Pr3Si6N11 (P4bm): theory against experiment

### Volume
| source | value | notes |
|---|---|---|
| experiment | 12.35 Å³/atom | diffraction |
| r2SCAN+rVV10 | 12.38 Å³/atom | calculated |
| r²SCAN | 12.47 Å³/atom | calculated |